Calculated properties

GeHfO4 in I-4m2, No. 119 by DFT (PBEsol) => volume 12.4 Å³ per atom [experiment: GeHfO4 (I41/a): volume = 10.34 Å³/atom (diffraction)]
Al2LuO6Sc in I-42m, No. 121 by SevenNet-l3i5+D3(BJ) (machine-learned potential) => volume 9.6 Å³ per atom
CNNbW in Pmm2, No. 25 by r2SCAN meta-GGA => volume 10.8 Å³ per atom
ordered W0.5Mo0.5SSe in P3m1, No. 156 by GFN1-xTB (tight binding) => volume 18.1 Å³ per atom